Al2Ga6PAs7 (space group Cm, No. 8); MACE-MPA-0 (machine-learned potential); bulk modulus 72 GPa
Ga3AlSb2As2 (space group Pm, No. 6); PET-OMat-S (machine-learned potential); bulk modulus 52 GPa
rhombohedral lanthanum gallium oxide (space group R-3c, No. 167); PBE; bulk modulus 161 GPa; vs lab value: LaGaO3 (Pnma): bulk modulus 165 GPa (second-order Birch-Murnaghan fit to published V-P data)
Cd5HgS3Se3 (space group Pm, No. 6); PET-OMAD-S+D3(BJ) (machine-learned potential); bulk modulus 60 GPa